Task: estimate the HSE06 result for tetragonal Tl2BaI4 (space group I4/mmm).
Answer: theoretical smallest direct gap 2.19 eV

Q: What does HSE06 give for delafossite CuCoO2 (space group R-3m)?
A: The theoretical smallest direct gap is 3.25 eV.

Q: What does r2SCAN give for cubic Li2PtSb (space group F-43m)?
A: The middle principal plasma frequency normalised by the highest is 1.

Q: What does r2SCAN give for Ni3Pd3SnTe2 (space group I4mm)?
A: The average volume per atom is 17.3 Å³/atom.

Q: What does a learned potential, quasi-harmonic to first order, on a structure that the potential relaxed and DFT didn't give for orthorhombic ScAuBe (space group Pnma)?
A: The orientationally averaged coefficient of linear thermal expansion α at 300 K from a machine-learned interatomic potential is 10.9 ×10⁻⁶ K⁻¹, the linear thermal expansivity α averaged over 300–1000 K with a machine-learned force field is 11.9 ×10⁻⁶ K⁻¹, the average Grüneisen parameter at 300 K from a machine-learning potential is 1.66, the (∂P/∂T)_V at 300 K from a machine-learned interatomic potential is 3.87 MPa/K, the linear thermal expansion coefficient along the a axis at 300 K from a machine-learning potential is 13.7 ×10⁻⁶ K⁻¹ and the b-axis CTE at 300 K (ML potential) is 3.8 ×10⁻⁶ K⁻¹.

Q: What does the Wannier-Mott model (on r²SCAN's masses and permittivity) give for orthorhombic disilver telluride (space group Pbcm)?
A: The exciton radius in the hydrogenic Wannier-Mott model is 22.7 angstrom and the excitonic binding energy EB from the Mott–Wannier model is 0.037 eV.

Q: What does r²SCAN+rVV10 give for rhombohedral NaGeAs (space group R3m)?
A: The enthalpy of formation is -0.35 eV per atom.

Q: What does r²SCAN+rVV10 give for rhombohedral lutetium oxide chloride (space group R-3m)?
A: The enthalpy of formation is -3.46 eV per atom.
Experiment gives LuOCl (R-3m) a formation enthalpy of -976.9 kJ/mol, or -3.375 eV/atom (powder, average of published experimental values).

Q: What does r²SCAN+rVV10 give for Cs3In2Br9 (space group P63/mmc)?
A: The density is 4.60 g cm⁻³, the signed distance to the hull of all other phases (positive above) is -32 meV per atom and the cohesion energy is 3.03 eV per atom.

Task: estimate the r²SCAN+rVV10 result for rhombohedral Li4ZnSb2 (space group R3m).
Answer: density 4.22 g cm⁻³, signed distance to the hull of all other phases (positive above) 17 meV per atom and cohesion energy 2.55 eV per atom

Task: estimate the r²SCAN+rVV10 result for orthorhombic Ba2GeP (space group Pnma).
Answer: density 4.53 g cm⁻³, signed distance to the hull of all other phases (positive above) 138 meV per atom, cohesion energy 3.91 eV per atom and density of states at the Fermi energy 0.37 per eV per atom

Task: estimate the linear response in PBEsol result for tetragonal Zr2Pd (space group I4/mcm).
Answer: electron-phonon coupling constant λ 0.84

Q: What does Boltzmann equation in PET-MAD, on a structure that the potential relaxed and DFT didn't give for trigonal NaZn2ScS4 (space group P-3m1) (temperature: 300)?
A: The Tr(κL)/3 at 300 K (BTE, ML interatomic potential) is 6.58 W/(m·K), the BTE-calculated κ_latt in the direction of easiest heat flow at 300 K (ML interatomic potential) is 8.20 W/(m·K), the min. principal κL (300 K, BTE, MLIP) is 3.34 W/(m·K), the anisotropy factor κ_lat(max)/κ_lat(min) at T = 300 K from the BTE with MLIP force constants is 2.46, the average isotopically pure lattice thermal conductivity at 300 K (BTE, machine-learning potential) is 6.75 W/(m·K) and the mean frequency-normalised phonon linewidth at 300 K from MLIP-based Boltzmann transport is 1.8 %.

Task: estimate the r2SCAN result for SrPd2H3 (space group Immm) (no spin).
Answer: average volume per atom 11.8 Å³/atom

Q: What does PBEsol give for tetragonal Os2AgAu2Al3 (space group P4/mmm)?
A: The average volume per atom is 14.8 Å³/atom.

Task: estimate the r2SCAN result for TlScO2 (space group R-3m).
Answer: optical dielectric constant 7.88, lowest optic-mode frequency ω_opt,min 17 1/cm, max. Gamma-point phonon frequency (incl. LO/TO splitting) 577 1/cm, maximum refractive index n over all polarization directions 2.95 and largest principal value of Z*(Sc) 4.36 e

Q: What does r2SCAN give for hexagonal CaGaSi (space group P-6m2)?
A: The total solar absorptance of a smooth, flat surface is 54 %, the −Re(ε)/Im(ε) at a wavelength of 633 nm is 0.00, the reflectivity at 633 nm is 27 % and the light transmittance τv of a layer of thickness 10 nm under daylight illumination is 43 %.

Q: What does r²SCAN+D4, for the best-conducting or the mean polarisation give for hexagonal Bi2Ti2PoS4 (space group P-6m2)?
A: The lowest plasmon energy for the most conductive or the average polarisation is 8.04 eV.

Task: estimate the r2SCAN result for pseudowollastonite-type BaGeO3 (space group C2/c) (remark: without LO-TO splitting).
Answer: top zone-centre optical mode 869 1/cm

Task: estimate the r2SCAN result for Sc2Ni3Si (space group P63/mmc).
Answer: average volume per atom 13.6 Å³/atom

Q: What does r²SCAN+rVV10 give for triclinic (HF)3(NF3) (space group P1)?
A: The signed distance to the hull of all other phases (positive above) is 30 meV per atom.

Task: estimate the r²SCAN+rVV10 result for CaTlP (space group P4/nmm).
Answer: average volume per atom 26.5 Å³/atom

Task: estimate the HSE06 result for Na2(BF4)(BH4) (space group P3m1).
Answer: theoretical smallest direct gap 7.71 eV

Q: What does PBEsol give for cubic Ba2ZrTiO6 (space group Fm-3m)?
A: The optical dielectric constant is 5.67, the lowest zone-centre optical mode frequency is 110 1/cm, the max. Gamma-point phonon frequency (incl. LO/TO splitting) is 778 1/cm and the average frequency ω_avg of the polar lattice vibrations is 126 1/cm.

Task: estimate the an independent-particle absorption spectrum (r²SCAN, shifted to HSE06's gap) result for trigonal cesium hexafluorostannate(IV) (space group P-3m1).
Answer: birefringence Δn at 589 nm 0.013, refractive index at 589 nm 1.50 and theoretical offset of the absorption edge above Eg 0.16 eV

Q: What does HSE06 give for ilmenite sodium metaniobate?
A: The theoretical smallest direct gap is 5.66 eV.
In experiments on NaNbO3 (Pbcm), the smallest direct gap is 4.45 eV (295 K, spectroscopic ellipsometry).

Task: estimate the HSE06 result for orthorhombic Ni3MnO4 (space group Cmmm).
Answer: theoretical bandgap 3.21 eV

Task: estimate the r2SCAN result for (NH4)3Si4H8Cl3 (space group P2).
Answer: theoretical smallest direct gap 3.38 eV

Task: estimate the r2SCAN result for Sr2Au2O5 (space group P42/m).
Answer: average volume per atom 15.2 Å³/atom

Q: What does an independent-particle absorption spectrum (r²SCAN, shifted to HSE06's gap) give for half-Heusler titanium nickel stannide (remark: by direct transitions alone, 0.99 eV above the indirect gap)?
A: The photon energy at α = 1 × 10⁴ cm⁻¹ is 1.59 eV.

Task: estimate the r2SCAN result for hexagonal Y2CuSi3 (space group P-6m2).
Answer: enthalpy of formation -0.71 eV per atom

Task: estimate the r²SCAN+rVV10 result for tetragonal thorium nitride chloride (space group P4/nmm).
Answer: density 8.10 g cm⁻³, signed distance to the hull of all other phases (positive above) -327 meV per atom and cohesion energy 6.67 eV per atom